Simulation summary

rSCAN gives cubic Co4LuNaO8 in F-43m (remark: doubtful) a hole effective mass (harmonic mean over directions) of 6.080 m0.
MACE-MPA-0 (machine-learned potential) predicts that cubic Cu2Pd6B in Fm-3m has a frequency of the lowest Γ-point optical mode (negative values denote imaginary frequencies) of 48.03 1/cm.
CHGNet 0.3.0 (machine-learned potential) predicts that rhombohedral InNiSc2O6 in R3 has a bulk modulus B0 of 100 GPa.
optB86b-vdW gives orthorhombic Ni4Zr3Si3Ge in Imm2 ((001)-plane biaxial strain: -3%, cell clamped out of plane) a density of states N(E) averaged over approximately EF ± 0.4 eV of 0.384 states/eV per atom.
MACE-MPA-0+D3(BJ) (machine-learned potential) predicts that cubic PtLi2H6 in Fm-3m (+2% uniaxial deformation along [110], cell otherwise fixed) has an elastic strain energy of 0.657 meV per atom and a uniaxial tensile stress (negative in compression) of 1.269 GPa.
vdW-DF-cx predicts that rhombohedral NiV2TiSi2 in R-3m (remark: doubtful: the average over energy may be far from the value at the Fermi level itself, and can even change the other way) has a density of states N(E) averaged over approximately EF ± 0.2 eV of 1.030 states/eV per atom.
PBEsol gives cubic Rh3IrTi4As4 in P-43m (remark: doubtful) a static k value of 26.
MACE-MPA-0 (machine-learned potential) gives Sc3In3TiSe8 in R-3m an E_f of -1.2 eV/atom.
r2SCAN predicts that trigonal Zn3Hg4MgSe8 in P3m1 has a hole effective mass (harmonic mean over directions) of 0.128 m0.
HSE06+D3 predicts that triclinic C20H14N4 in P-1 (P = 1.5 GPa) has a distance from C to its farthest first-shell neighbor of 1.433 Å and a volume change of -9.841 %.
HSE06+D3(BJ) predicts that triclinic C9H7N3 in P-1 has a mean atomic volume of 10 Å³ per atom. Experimentally, C9H7N3 (P-1) has a volume of 10.68 Å³/atom (100 K, diffraction).
MACE-MPA-0+D3(BJ) (machine-learned potential) predicts that monoclinic HgPbBaO2Cl2 in Cm (with the lattice vectors of BaPbHgO2Br2) has a GH of 10.45 GPa, a modulus of elasticity (Hill average) of 27.22 GPa, a Poisson's ratio from the Hill-averaged bulk and shear moduli of 0.303, a polycrystalline P-wave velocity of 2.462 km s⁻¹, a polycrystalline transverse sound velocity of 1.309 km s⁻¹ and a ΘD (elastic) of 148.5 K.
PBEsol gives BaSrZr2O6 in Imm2 (+2% uniaxial strain along [100], other dimensions held) (remark: doubtful) a hole effective mass (harmonic mean over directions) of 2.447 m0.
PBEsol gives Al5Ga3N8 in C222 (-1.5% uniaxial strain along [100]) a mean atomic volume of 9 Å³ per atom.
PBEsol predicts that monoclinic Nb2Ta2SrO11 in Cm has an electron effective mass m* of 1.06 m0.
rVV10 predicts that triclinic YBrClI in P-1 (+1% uniaxial deformation along [010], cell otherwise fixed) has a computed direct band gap of 2.521 eV.
optB88-vdW gives hexagonal NbSe2 in P6_3/mmc (-3% equibiaxial strain in (0001)) a density of states N(E) averaged over approximately EF ± 0.4 eV of 0.596 states/eV per atom.
r2SCAN gives monoclinic Li3RbS2 in C2/m (+0.75% equibiaxial strain in (100)) a mean atomic volume of 21 Å³ per atom.
vdW-DF-C09 predicts that trigonal NiKO6I in P312 (uniaxial [0001] strain of -1.2%) has a mean atomic volume of 14 Å³ per atom.
PBEsol predicts that rhombohedral BeCd3Te4 in R3m has an E_f of -0.3 eV/atom.
r²SCAN+rVV10 gives Mg4Sc5Ni in P4/mmm a mean atomic volume of 22 Å³ per atom.
PBEsol gives tetragonal Hg3SeTe2 in I-4m2 (remark: without LO-TO splitting) a highest Γ-point phonon frequency of 149 1/cm.
r2SCAN predicts that orthorhombic Be3MgS3Se in Pmm2 has a hole effective mass (harmonic mean over directions) of 0.631 m0, a GH of 45.07 GPa, a modulus of elasticity (Hill average) of 114.4 GPa, a Poisson's ratio from the Hill-averaged bulk and shear moduli of 0.269 and a polycrystalline P-wave velocity of 7.180 km s⁻¹.
HSE06 gives tetragonal Al4AgCo3 in P4/mmm (P = 6 GPa) a mean atomic volume of 12 Å³ per atom.
LDA predicts that C2H5Cl in P21/c (at 1 GPa) has a mean atomic volume of 8 Å³ per atom. In the lab, C2H5Cl (P21/c) at ambient pressure shows a volume of 11.05 Å³/atom (120 K, diffraction).
r²SCANh predicts that hexagonal ZnTe in P6_422 ((10-10)-plane biaxial strain: -3%, cell clamped out of plane) has a computed energy gap of 1.6 eV. In experiments on unstrained ZnTe (F-43m), the band gap is 2.26 eV (bulk).
TM predicts that Ni3CuInBi in P3m1 (remark: doubtful: it includes the strain energy of another functional's geometry) has an E_f of 0.0 eV/atom.
MACE-MPA-0 (machine-learned potential) gives orthorhombic GaAlPt2Rh in Cmmm (+1.2% equibiaxial strain in (100)) a mean atomic volume of 15 Å³ per atom.
PBEsol gives rhombohedral TiNiO3 in R32 (ordered R32 structure with 88% unlike-atom pairs) (remark: not the ground state) a mean atomic volume of 10 Å³ per atom. Experiment gives TiNiO3 (R-3) a volume of 10.08 Å³/atom (diffraction).
revTPSS gives tetragonal Ni2PdMoGe2 in P4mm a computed energy gap of 0.0 eV.
mBEEF predicts that orthorhombic Pd4Pt2Cu2Fe in Imm2 has a magnetization M of 0.5 μB/atom.
WC gives tetragonal Fe2Ca3O5Br2 in I4/mmm (remark: doubtful: it includes the strain energy of another functional's geometry) an E_f of -2.3 eV/atom.